Simulation summary

ReGa2Ge in P4_2/mnm, no. 136, temperature: 300
functional: HSE06
lattice contribution to the thermal conductivity at 300 K, maximum over all directions (Boltzmann transport, HSE06): 7.93 W/m-K
directionally averaged lattice thermal conductivity κ_L of the isotopically pure crystal at 300 K from the HSE06 phonon BTE: 7.60 W/m-K
four-phonon scattering fraction for heat-carrying phonons at 300 K (BTE, HSE06): 3.5 %
phonon mean free path at 50% cumulative lattice thermal conductivity at 300 K (BTE, HSE06): 77.2 nm
lattice thermal conductivity κ_a at 300 K (Boltzmann transport, HSE06 hybrid functional): 7.93 W/m-K
HSE06-BTE κ_l ∥ b at 300 K: 7.93 W/m-K

LaSbSiO6 in P312
functional: r²SCAN
D_calc: 5.61 g/cm³
energy above the lowest-energy combination of other phases: 35 meV/atom
cohesive energy E_c: 5.82 eV per atom

Sc5Hf2N7 in C2/m
functional: r²SCAN
lowest principal plasma energy: 5.04 eV
median-to-maximum ratio of the plasma frequencies along the three principal axes: 0.93
solar absorptance of a flat surface: 42 %
T_vis (daylight, 10 nm thick film): 95 %
plasmonic quality factor −ε_1/ε_2 at 633 nm: 0.34
reflectance (633 nm): 29 %

Sc4NbV3Ir8Sb8 in P-4, no. 81, gap: HSE06, wavelength: 365, period: 100, width: 30, height: 100
functional: r²SCAN with the gap of HSE06, with independent particles
Re(ñ) of the film at 365 nm: 3.95
extinction coefficient κ of the film at a wavelength of 365 nm: 2.38

KSrSi2O6 in Fm-3m, no. 225
functional: r²SCAN, from the Fermi surface
⟨ω_p⟩: 2.61 eV

HgNiMn2O6 in R3, no. 146
functional: r²SCAN+U
D_calc: 7.32 g/cm³
energy above the lowest-energy combination of other phases: 62 meV/atom

NiAs-type vanadium monotelluride in P6_3/mmc, no. 194, temperature: 300
functional: r²SCAN
four-phonon scattering fraction for heat-carrying modes at 300 K from the Boltzmann transport equation with r2SCAN: 8.3 %
phonon mean free path at which the normalized cumulative κ_L reaches 0.5 (BTE with r2SCAN, T = 300 K): 33.3 nm

vanadium monoxide in Pmmn, no. 59
functional: r²SCAN+U
volume per atom: 10.0 Å³/atom
lab value: VO (Fm-3m): volume = 8.57 Å³/atom (diffraction)